hexagonal ordered Ba0.5Sr0.5As (P-6m2) by DFT-HSE06 => calculated band gap 0.71 eV
SeTe2 (P1) by rVV10 => calculated band gap 0.21 eV
orthorhombic Nb2 O5 (Fdd2) by mBEEF => calculated band gap 4.37 eV [lab value: Nb2 O5 (amorphous): band gap 3.4 eV]
rhombohedral F6 Fe1 K1 (R-3m) by GW (G0W0 from r2SCAN) => calculated band gap 5.45 eV
rhombohedral Ta4 V1 (R-3m) by DFT-HSE06 => calculated band gap 0.00 eV
tetragonal Br5 Hf1 I1 Rb2 (I4mm), strained +1.5% in shear between [110] and [001] by vdW-DF3-opt1 => calculated band gap 2.55 eV
SiP (R3m), on the lattice of GeP by r2SCAN+rVV10 => calculated band gap 0.32 eV [lab value: unstrained SiP (Cmc21): band gap 1.71 eV]
Mg3SnO (Pm-3m) by DFT-HSE06 => calculated band gap 0.00 eV
Au6Bi3Te2Se (Cm) by DFT-HSE06 => calculated band gap 0.00 eV
orthorhombic ordered Ge0.25Sn0.75O (Amm2) by r2SCAN+rVV10 => calculated band gap 0.27 eV
rhombohedral Ca1 Se1 (R3m), using the SrSe cell parameters by MS-PBEl => calculated band gap 2.89 eV [lab value: unstrained Ca1 Se1 (NaCl structure, Fm-3m): band gap 3.85 eV (2 K, indirect, X-Gamma)]
cubic In1 Nb6 V1 (Pm-3) by DFT-r2SCAN => calculated band gap 0.00 eV
orthorhombic Al2 Ga1 N4 Sc1 (Cmmm), +0.75% [100] uniaxial strain by DFT-HSE06 => calculated band gap 3.46 eV
BiInSb2Se6 (Imm2) by DFT-PBEsol => calculated band gap 0.00 eV
tetragonal ordered MgS0.4Te0.6 (I-4m2) by DFT-HSE06 => calculated band gap 3.13 eV
hexagonal Br1 H1 I1 La1 (P6_3mc) by vdW-DF3-opt1 => calculated band gap 3.25 eV